DFT results

Zr2TiN3 [P-3m1], neutral Zr vacancy, 24-atom cell
functional: DFT (PBEsol)
mean outward NN displacement Δr around the defect: 0.069 angstrom
largest atomic shift in the host crystal: 0.112 angstrom

trigonal AlBN2 [P3m1, no. 156]
functional: optB86b-vdW
calculated maximum bandgap in the neighbourhood of the Fermi energy: 4.192 eV
calculated energy gap between occupied and unoccupied states: 4.192 eV

(100)-oriented orthorhombic Ag2NiSn surface [Pmn2_1, no. 31], 9.1 Å film
functional: DFT (r2SCAN)
surface energy per unit area: 0.84 J m-2

SnGeSi2O8 [P1]
functional: PBEsol+D3
CBM effective mass: 0.69 m_e

(100)-oriented tetragonal Zr3Si2 surface [P4/mbm, no. 127], 3.6 Å film
functional: DFT-LDA
remark: doubtful: it includes the strain energy of another functional's geometry
surface energy per unit area: 2.56 J m-2

CoF2 [P42/mnm]
functional: CHGNet 0.3.0 (machine-learned potential)
atomic volume: 12.1 Å3/atom
lab value: volume 11.69 Å³/atom (diffraction)

monoclinic Pb5S2Se3 [C2/m, no. 12]
functional: PET-OMAD-S (machine-learned potential)
heat of formation: -0.53 eV per atom

rock-salt CdS, point defect Bi(S), 1 in 16
functional: PET-OMat-S (machine-learned potential)
substitution energy E_sub: 2.65 eV